Calculated properties

1. Ca₃CdO₄ (No. 221): PET-OMAD-S (machine-learned potential) mean atomic volume 13.4 Å³/atom
2. Cu3Au-type Pt₃In: WC mean atomic volume 16.1 Å³/atom; vs observed: volume = 15.86 Å³/atom (diffraction)
3. Ti2InB (P63/mmc): GGA-PBEsol mean atomic volume 15.8 Å³/atom
4. HfPtSi (No. 216), -1.2% biaxial strain in the (001) plane: GGA-PBEsol mean atomic volume 18.2 Å³/atom; vs observed: unstrained HfPtSi (Pnma): volume = 15.91 Å³/atom (diffraction)
5. ordered In₀.₅Al₀.₅Sb (No. 115): r2SCAN+D4 mean atomic volume 31.9 Å³/atom
6. rock salt LiCl (No. 225), -3% biaxial strain in the (110) plane: LDA mean atomic volume 14.8 Å³/atom; vs observed: unstrained LiCl (Fm-3m): volume = 17.00 Å³/atom (diffraction)
7. InGaN2 (R-3m): GGA-PBEsol mean atomic volume 11.0 Å³/atom
8. ordered Mg₀.₅Zn₀.₅O (No. 187), +2% uniaxial strain along [1-100]: GGA-PBE mean atomic volume 11.6 Å³/atom
9. Nb2CP (P63/mmc): r²SCAN mean atomic volume 13.7 Å³/atom
10. cubic antiperovskite K₃OI, at 2 GPa: r²SCAN mean atomic volume 27.5 Å³/atom; vs observed: K3OI (Pm-3m) at ambient pressure: volume = 29.49 Å³/atom (diffraction)
11. AlCo₂Ag (No. 123): GGA-PBEsol mean atomic volume 12.6 Å³/atom
12. NaIn (Fd-3m), +1.2% biaxial strain in the (001) plane: MACE-MPA-0 (machine-learned potential) mean atomic volume 26.0 Å³/atom; vs observed: unstrained NaIn (Fd-3m): volume = 24.63 Å³/atom (diffraction)
13. rhombohedral BaTiO₃, at 5 GPa: PW91 mean atomic volume 12.8 Å³/atom; vs observed: BaTiO3 (R3m) at ambient pressure: volume = 12.85 Å³/atom (diffraction)
14. fluorite-type LuH₂, at 8 GPa: LDA mean atomic volume 9.3 Å³/atom; vs observed: LuH2 (Fm-3m) at ambient pressure: volume = 10.62 Å³/atom (diffraction)
15. rock-salt YSe (Fm-3m): GGA-PBEsol mean atomic volume 23.0 Å³/atom; vs observed: volume = 23.76 Å³/atom (diffraction)
16. hcp Ag (No. 194): GGA-PBEsol mean atomic volume 16.7 Å³/atom; vs observed: volume = 17.81 Å³/atom (diffraction)
17. CuAg₃I₄ (No. 215): vdW-DF mean atomic volume 37.5 Å³/atom
18. rock salt SrS, at 2 GPa: PET-OMAD-S (machine-learned potential) mean atomic volume 25.7 Å³/atom; vs observed: SrS (Fm-3m) at ambient pressure: volume = 27.26 Å³/atom (diffraction)
19. delta′-NbN, +2.4% biaxial strain in the (0001) plane: PET-MAD-S 1.6 (machine-learned potential) mean atomic volume 11.2 Å³/atom; vs observed: unstrained NbN (P63/mmc): volume = 10.55 Å³/atom (diffraction)
20. GaAlN2 (P3m1), +1% biaxial strain in the (0001) plane: GGA-PBEsol mean atomic volume 11.1 Å³/atom
21. B2 RuAl, -2.25% biaxial strain in the (111) plane: PET-OMat-S (machine-learned potential) mean atomic volume 13.2 Å³/atom; vs observed: unstrained RuAl (Pm-3m): volume = 13.39 Å³/atom (diffraction)
22. face-centered cubic Pb, at 1 GPa: AM05 mean atomic volume 30.4 Å³/atom; vs observed: Pb (Fm-3m) at ambient pressure: volume = 30.33 Å³/atom (diffraction)
23. GaBAsSb (No. 160), +2.4% biaxial strain in the (0001) plane: r²SCAN mean atomic volume 21.4 Å³/atom
24. Ca₃PbTe₄ (No. 221): PET-OMAD-S (machine-learned potential) mean atomic volume 31.9 Å³/atom